First-principles data

NbBiCa<sub>2</sub>O<sub>6</sub> [P4/mmm], constrained to the Sr<sub>2</sub>BiNbO<sub>6</sub> lattice by PBEsol → near-Fermi-level density of states (DOS, window half-width ≈ 0.2 eV) 0.144 states/eV per atom
TiZrHfN<sub>3</sub> [Imm2], [100] axis strained uniaxially by -0.8% by PET-OMAD-S (machine-learned potential) → mean atomic volume 10.8 A^3/atom
In3GaSe4 [P3m1] by HSE06@PBE → calculated minimum direct band gap 0.950 eV
AlGa<sub>2</sub>InO<sub>6</sub> [R3] by SevenNet-0 (machine-learned potential) → elastic stiffness coefficient c<sub>44</sub> 65.37 GPa, Hill-averaged Poisson ratio 0.319, longitudinal sound velocity v<sub>l</sub> (polycrystalline) 6.889 km s⁻¹, S-wave velocity of the polycrystalline material 3.550 km s⁻¹, elastic Debye temperature θ<sub>D</sub> 542.2 K
AgKO [F-43m] by MACE-MPA-0 (machine-learned potential) → enthalpy of formation -0.44 eV atom⁻¹
BaInP [I41md], at 1.5 GPa by LDA → calculated bandgap 0.00 eV
ordered W<sub>0.25</sub>Mo<sub>0.75</sub>Te<sub>2</sub> [P-6m2] by LDA (remark: doubtful) → reciprocal of the direction-averaged inverse hole effective mass 1.596 mₑ
GaAl<sub>2</sub>Sc<sub>3</sub>N<sub>6</sub> [Pmm2] by mBJ → calculated minimum direct band gap 1.913 eV
SiGeO4 [P21/c] by HSEsol → calculated minimum direct band gap 4.558 eV
CsTi3VO9 [Pmn21] by PBE+U → magnetization M 0.00 μ_B/atom
Pd<sub>6</sub>TaSc [P4/mmm] by PBEsol → enthalpy of formation -0.71 eV atom⁻¹
Al2Te3 [R3], +1.5% shear strain between [1-100] and [0001] by CHGNet 0.3.0+D3(BJ) (machine-learned potential) → energy difference ΔE with respect to the unstrained lattice 0.103 meV per atom, τ 0.074 GPa
In<sub>2</sub>HgS<sub>4</sub> [I-4], at a pressure of 2 GPa by SevenNet-0 (machine-learned potential) → mean atomic volume 25.6 A^3/atom; vs experimental value: In2HgS4 (Fd-3m) at ambient pressure: volume 22.57 Å³/atom (diffraction)
CoRu<sub>2</sub>Sr<sub>3</sub>O<sub>9</sub> [P-1] by PBE+U → enthalpy of formation -2.24 eV atom⁻¹
K<sub>2</sub>SbNbO<sub>6</sub> [Pm], applied [100]–[010] shear of +1.5% by r2SCAN → calculated minimum direct band gap 2.248 eV
YLaC<sub>2</sub>I<sub>2</sub> [Cm], +2.4% biaxial strain parallel to (001) by PBE+D3(BJ) → near-Fermi-level density of states (DOS, window half-width ≈ 0.2 eV) 0.306 states/eV per atom, energy difference ΔE with respect to the unstrained lattice 6.320 meV per atom, half-trace of the in-plane stress tensor (compression negative) 1.815 GPa
MoMnS<sub>3</sub> [P2<sub>1</sub>/m] by PBEsol (remark: not the ground state) → mass density 4.871 g/cm³, ⟨d<sub>NN</sub>⟩ 2.285 angstrom, length of lattice vector a 6.650 angstrom, unit-cell parameter b 3.137 angstrom, cell length c 8.677 angstrom, lattice parameter β (conventional cell) 111.5 °
Ge2SbAlS5, 2D sheet, +1.6% in-plane biaxial strain by HSE06 (remark: doubtful) → CBM depth below vacuum 4.17 eV
Nb<sub>2</sub>CN [Imma] by r2SCAN → mean atomic volume 11.0 A^3/atom
antifluorite ReK<sub>2</sub>Br<sub>6</sub>, -2% biaxial strain parallel to (111) by PBE (remark: not the ground state) → magnetization M 0.33 μ_B/atom
TiZr<sub>2</sub>HfO<sub>8</sub> [Cm] by r2SCAN → mean atomic volume 13.5 A^3/atom
double perovskite MoNiBa<sub>2</sub>O<sub>6</sub> by r2SCAN (remark: not the ground state) → lowest Γ-point phonon frequency excluding acoustic modes (imaginary reported as negative) 124.8 cm^-1
Na3LiS4 [P-6m2], -3% uniaxial strain along [0001], other dimensions held by PBEsol (remark: doubtful) → static dielectric constant ε<sub>0</sub> 8.7
GaAl2Sb3 [Imm2] by r2SCAN → mean atomic volume 29.3 A^3/atom